Simulation summary

With r2SCAN meta-GGA, we obtain for tetragonal Ta5AgIn4 in P4/mmm a heat of formation of 0.20 eV per atom.
With HSE06+D3, we obtain for C7H3F2N in P21/m (at 6 GPa) an a of 3.400 Å, a b of 7.245 Å, a unit cell dimension c of 9.605 Å, a crystallographic density Dx of 1.953 g/cm^3, an avg. NN distance rNN of 1.192 Å and a shortest H nearest-neighbour distance of 1.074 Å.
With DFT (PBEsol), we obtain for monoclinic FeMn2S4 in C2/m a N(E) within ~0.2 eV of EF of 0.610 states/eV per atom, a degree of spin polarisation around EF of 14.87 %, a VRH shear modulus G of 100.3 GPa, an isotropic Young's modulus in the Voigt–Reuss–Hill (VRH) scheme of 242.4 GPa, a largest on-site spin moment of 0.928 μB and a polycrystalline Poisson's ratio ν (Hill average) of 0.209.
With r2SCAN meta-GGA, we obtain for tetragonal ordered Mg0.25Cd0.25Zn0.5O in I-4m2 a heat of formation of -1.77 eV per atom.
With HSE06 hybrid DFT, we obtain for NbNi7 in Fm-3m a calculated bandgap of 0.00 eV.
With HSE06 hybrid DFT, we obtain for tetragonal ZnSe (zinc(II) selenide) in P42/mnm an electron band mass of 0.14 mₑ. Experimentally, ZnSe (F-43m) has an electron mass of 0.16 m_e (zone-centre band edge, estimated for 0 K).
Calculations on hexagonal UPdGe in P-62m with optB86b-vdW (remark: doubtful: it includes the strain energy of another functional's geometry) yield a heat of formation of -0.30 eV per atom.
With SevenNet-0 (machine-learned potential), we obtain for trigonal CaBiAsO6 in P312 a VRH shear modulus G of 42.04 GPa, an isotropic Young's modulus in the Voigt–Reuss–Hill (VRH) scheme of 109.7 GPa, an elastic tensor component C11 of 202.0 GPa, an elastic tensor component C12 of 104.1 GPa, an elastic tensor component C13 of 49.53 GPa and an elastic tensor component C33 of 104.6 GPa.
Calculations on monoclinic Zr2CoSi2 in C2/m (under uniaxial strain of -0.75% in the [001] direction) with r2SCAN meta-GGA yield an a of 9.903 Å, a b of 3.880 Å, a unit cell dimension c of 9.368 Å, a crystallographic density Dx of 6.243 g/cm^3, an avg. NN distance rNN of 2.461 Å and a shortest Co nearest-neighbour distance of 2.259 Å.
With WC, we obtain for Zr4Ir4Si3Ge in Pm (remark: doubtful: it includes the strain energy of another functional's geometry) a heat of formation of -1.10 eV per atom.
Calculations on Zr5Te4 in I4/m (+3% uniaxial strain along [100]) with r2SCAN meta-GGA yield a unit cell dimension c of 3.860 Å, a crystallographic density Dx of 6.944 g/cm^3, an avg. NN distance rNN of 2.956 Å, a shortest Te nearest-neighbour distance of 2.935 Å, a first-shell Te bond distance (max.) of 3.106 Å and an avg. transverse strain εT of -0.989 %. Experimentally, unstrained Zr5Te4 (I4/m) has a = 10.766, c = 3.842 Å (293 K, diffraction).
With HSE06 hybrid DFT, we obtain for cubic FePd7 in Fm-3m (+2.25% (110) biaxial strain) (remark: doubtful: the cells may be in different spin or electronic states, so their differences needn't come from the stated change) a magnetization M of 0.74 μB/atom.